| Compound | Space group | Case | Theory | Remark | Result | experimental value |
|---|---|---|---|---|---|---|
| Cs2AgBiBr6 | Fm-3m | +0.5% biaxial strain in the (001) plane | DFT-r2SCAN | - | calculated bandgap 1.62 eV | unstrained Cs2AgBiBr6 (double perovskite, Fm-3m): band gap 1.95 eV |
| RhWTaTi | F-43m | - | DFT (LDA) | - | formation energy per atom -0.38 eV per atom | - |
| ordered InAs0.2Sb0.8 | I-4m2 | - | PET-OMAD-S (machine-learned potential) | - | average volume per atom 33.3 A^3/atom | - |
| Al2Hf4CF | P-3m1 | same cell size and shape as Hf4Al2CN | DFT-r2SCAN | - | mean nearest-neighbor separation 2.447 angstrom; avg. NN distance at the F site (6 neighbors) 2.381 angstrom | - |
| CuSr2 | Pnnm | - | DFT-HSE06 | - | Debye temperature from elastic constants 165.2 K | - |
| CoCeGe3 | I4mm | +1% uniaxial strain parallel to [100] | DFT (LDA) | - | average volume per atom 17.2 A^3/atom | unstrained CoCeGe3 (I4mm): volume 18.34 Å³/atom (diffraction) |
| Zn3Rh2La | P6/mmm | - | DFT-r2SCAN | - | DOS near E_F (about ±0.2 eV) 0.484 states/eV per atom | - |
| ZnRhMg | Amm2 | - | DFT-PBEsol | without LO-TO splitting | top zone-centre optical mode 332 1/cm | - |
| Y3Ag3ZrTe8 | R-3m | - | DFT-PBEsol | - | lowest zone-centre optic mode frequency (negative when imaginary) -45.27 1/cm | - |
| Rh2BaGeAs | I4mm | - | rev-vdW-DF2 | - | bulk modulus 74 GPa | - |
| SnMg3S4 | P4/mmm | - | DFT-HSE06 | - | average volume per atom 19.6 A^3/atom | - |
| BiTl3Te4 | I4/mmm | - | DFT (LDA) | - | calculated bandgap 0.00 eV | - |
| GaIn4As3Sb2 | R3m | at 6 GPa | DFT-r2SCAN | - | average volume per atom 27.3 A^3/atom | - |
| D019 Rh3Mo | P63/mmc | - | r2SCAN+rVV10 | - | DOS near E_F (about ±0.2 eV) 0.794 states/eV per atom | - |
| In3Ru2Ti3 | P-62m | - | DFT-PBEsol | - | formation energy per atom -0.35 eV per atom | - |
| RhMo3 | Fm-3m | - | DFT-PBEsol | - | formation energy per atom 0.20 eV per atom | - |